Calculated properties

- ZnIn₂S₄ (ZIS), isolated sheet, under an in-plane biaxial strain of +2.4%: PET-MAD-S 1.6 (machine-learned potential) min. optical phonon freq. at Γ (imag. as negative) 19.43 cm-1
- PbBi2TiO6 [R32], at 6 GPa: DFT-PBE average electron effective mass 3.24 mₑ
- CdI2-type magnesium bromide, under biaxial strain of +1% in the (0001) plane: PBE+D3(BJ) min. optical phonon freq. at Γ (imag. as negative) 93.61 cm-1, ε∞ (isotropic average) 3.411, directionally averaged long-wavelength refractive index 1.847
- Mo₅B₂Si (T2), P = 10 GPa: DFT-r2SCAN calculated E_gap 0.00 eV [observed: Mo5B2Si (I4/mcm) at ambient pressure: band gap = 0 eV (a metal, no gap)]